Calculated properties

VZr2NbO8 [I-4, tetragonal]
functional: PBE0+D3(BJ)-ATM
largest local spin magnetic moment μ_spin: 1.517 μ_B

α-WB [I41/amd], (110) surface, 4.4 Å film
functional: DFT-r2SCAN
remark: doubtful: it includes the strain energy of another functional's geometry
surface energy per unit area: 2.54 J m-2

HfTiN2 [P4/mmm], (110) surface, 8.8 Å film
functional: DFT-PBE
surface energy per unit area: 1.36 J m-2

Mo2S3Se [P2_1/m, monoclinic], substitutional Te on the Se site, 1 in 4
functional: r2SCAN+D3(BJ)
computed largest energy gap near the Fermi level: 0.854 eV
computed E_LUMO − E_HOMO: 0.854 eV
expt.: Mo2S3Se (alloy, P63/mmc): optical gap 1.79 eV (1 layer, photoluminescence)

SnSi4C5 [P3m1, trigonal], neutral Si on the C site (site 4 of 5), 40-atom cell
functional: DFT-PBEsol
average nearest-neighbor outward relaxation at the defect site: 0.218 Å
maximum atomic displacement in the host lattice: 0.284 Å

WCrSi4 [C2/m], (100) surface, 7.7 Å film
functional: DFT-PBEsol
remark: doubtful
average nearest-neighbor distance: 2.471 Å
vertical distance between the film's topmost and bottommost nuclei: 6.189 Å
shortest interatomic contact: 2.423 Å

SrAlSnH [P3m1, trigonal], (11-20) facet, 4.5 Å film
functional: DFT-PBEsol
ionization potential: 3.78 eV

L10 MnGa [P4/mmm], neutral Mn vacancy, 32-atom cell, Ga-rich
functional: vdW-DF-C09
remark: doubtful: it includes the strain energy of another functional's geometry
defect formation energy: 0.57 eV

Al2PAs [Pmn2_1, orthorhombic], (110) facet, 13.6 Å film
functional: DFT-r2SCAN
average nearest-neighbor distance: 2.359 Å
vertical distance between the film's topmost and bottommost nuclei: 11.94 Å
shortest interatomic contact: 2.245 Å

TaPbS2 [P6_3/mmc, hexagonal], (11-20) facet, 6.6 Å film
functional: DFT (LDA)
remark: doubtful
density of states within about 0.2 eV of the Fermi energy: 0.295 states/eV per atom

NiAs-type chromium antimonide, (10-10) facet, 10.3 Å film
functional: SevenNet-l3i5 (machine-learned potential)
surface energy per unit area: 0.97 J m-2

NiAg3, (111) thin film, about 9 Å thick, with Cu for the outermost Ag
functional: DFT (LDA)
remark: doubtful
density of states within about 0.2 eV of the Fermi energy: 0.555 states/eV per atom

gallium phosphide, (110) facet, 3.8 Å film
functional: PET-OMat-S+D3(BJ) (machine-learned potential)
surface energy per unit area: 0.85 J m-2
expt.: surface energy 1.9 J/m² (zinc-blende, (110) face)

MgZnO2 [R-3m, rhombohedral], neutral Li in an interstitial position, 28-atom cell, from the pure elements
functional: DFT-PBE
defect formation energy: 2.57 eV

copper, (001) thin film, about 7 Å thick, with Al for the outermost Cu
functional: r2SCAN+D3(BJ)
computed E_gap: 0.00 eV

SnSi2CGe2 [Imm2, orthorhombic]
functional: DFT (LDA)
density of states within about 0.2 eV of the Fermi energy: 0.203 states/eV per atom